Computed values

With r²SCAN+rVV10, we obtain for C4H4CuN2O4Re (P21/c) a hole mass (at 15° from the normal to the bc plane) of 2.7 m_e, a hole mass (at 15° from c) of 12 m_e and a hole mass (along b) of 49 m_e.

With HSE, we obtain for monoclinic CrNbSSe4 (P2_1/m) a computed band gap of 0.0 eV.

With r²SCAN, we obtain for monoclinic Au3Ba3Zn (C2/m) an elastic constant (C11) of 47.9 GPa, an elastic constant (C12) of 25.4 GPa, an elastic constant (C13) of 26.4 GPa, an elastic constant (C22) of 56.2 GPa, an elastic constant (C23) of 30.0 GPa and an elastic constant (C33) of 46.2 GPa.

When C3H5LiO2 (P21/c) is measured, the volume is 9.30 Å³/atom (100 K, diffraction). With r²SCAN+rVV10, we obtain for C3H5LiO2 (P21/c) a volume of 9 Å³ per atom.

Calculations on triclinic C15H18INO (P-1) with r²SCAN+rVV10 yield an electron density of states mass of 9.0 m_e, an effective density of conduction states at 300 K of 6.7e+20 per cm³, a distance to the next conduction band of 0.47 eV, a hole mass of 5.0 m_e, a hole density of states mass of 4.5 m_e and an effective density of valence states at 300 K of 2.4e+20 per cm³.

Calculations on Y6C2O2N (C2/m) with r²SCAN yield an elastic constant (C46) of -8.6 GPa.

Calculations on Sc2Rh3O8 (C2/m) with r²SCAN yield a resistivity times mean free path along worst axis of 147 ×10⁻¹⁶ Ω m² and a spin polarisation of current of -92 %.

With r²SCAN+rVV10, we obtain for trigonal BaCl9Mg2Rb3 (P-3m1) a field gradient Vzz (Ba) of -11.6 ×10²¹ V/m², a field gradient's asymmetry (Ba) of 0.00, a quadrupole coupling size (Ba) of 66.1 MHz, a highest NQR line (Ba) of 33.0 MHz, a field gradient Vzz (Mg) of 0.077 ×10²¹ V/m² and a field gradient's asymmetry (Mg) of 0.00.

With r²SCAN, we obtain for Na4Y3NpS8 (R-3m) a nearest neighbours (Y–S) of 2.75 Å, a nearest neighbours (Np–S) of 2.80 Å and a nearest neighbours (Na–S) of 2.89 Å.

With r²SCAN+U, we obtain for tetragonal CCuO5Sr2 (I4/m) an energy above hull of 19 meV/atom and a density of 4.81 g/cm³.

Calculations on tetragonal BaIn2Pd2 (P4/nmm) with r²SCAN yield a formation energy of -0.7 eV per atom.

With r²SCAN, we obtain for orthorhombic Ge4ScTi (Amm2) an electrons per atom (filled shells, Sc 3d) of 2.0, a band centre from the Fermi level (filled shells, Sc 3d) of -2.12 eV, an electrons per atom (filled shells, Ti 3d) of 3.0, a band centre from the Fermi level (filled shells, Ti 3d) of -1.90 eV, an electrons per atom (filled shells, Ge 4s) of 1.4 and a band centre from the Fermi level (filled shells, Ge 4s) of -8.65 eV.

Calculations on orthorhombic HfIn2O8Te (Cmmm) with r²SCAN yield a r2SCAN gap without the coupling of 1.96 eV.

Calculations on C6H18Cl2MnN18O4 (P3) with r²SCAN+rVV10 yield an electron density of states mass of 11 m_e, an effective density of conduction states at 300 K of 9.6e+20 per cm³, a distance to the next conduction band of its spin of 0.00 eV, a distance to the conduction bottom of the other spin of 0.40 eV, a hole density of states mass of 24 m_e and an effective density of valence states at 300 K of 3e+21 per cm³.

With r²SCAN+rVV10, we obtain for InTaS2 (P63/mmc) a mean Bader basin volume (In) of 24.7 Å³, a mean Bader basin volume (Ta) of 13.0 Å³ and a mean Bader basin volume (S) of 21.3 Å³.

With r²SCAN, we obtain for orthorhombic IrNi2Sr2 (Immm) a nearest neighbours (Ni–Ni) of 2.39 Å, a nearest neighbours (Ni–Ir) of 2.46 Å and a nearest neighbours (Sr–Ni) of 3.12 Å.